Computed values

We ran r2SCAN meta-GGA on orthorhombic CaCo2MnO6 (Cmcm) and found that its mean atomic volume is 11.2 A^3/atom.

When monoclinic LiCo2CrO4 (P2/c) is calculated with r²SCAN+U, the mean atomic volume is 9.2 A^3/atom.

We ran r²SCAN+rVV10 on LiTi2AsTe2 (R-3m) and found that its enthalpy of formation is -1.01 eV atom⁻¹.

When tetragonal ordered PdIn0.5Ga0.5 (P4/mmm) is calculated with r2SCAN meta-GGA, the mean atomic volume is 16.0 A^3/atom.

When orthorhombic TlAgSe (Pnma) is calculated with r²SCAN+rVV10, the mean atomic volume is 24.1 A^3/atom. Measurements on it find a volume of 25.11 Å³/atom (diffraction).

We ran r2SCAN meta-GGA on hexagonal LaAuSn (P-6m2) and found that its mean atomic volume is 26.4 A^3/atom.

When Tl2PbHgTe4 (C222) is calculated with r²SCAN+rVV10, the mean atomic volume is 35.0 A^3/atom.

We ran r2SCAN meta-GGA on orthorhombic silver indium sulfide and found that its smallest principal value of the conduction-band effective mass tensor is 0.14 m_e, its effective electron mass mn* in the direction of largest mass is 0.16 m_e, its conduction-band density of states effective mass is 0.14 m_e, its energy separation to the next conduction band at the CBM is 1.44 eV, its minimum energy separation to the next conduction band for states near the CBM is 1.34 eV and its hole effective mass in the lightest direction is 0.63 m_e.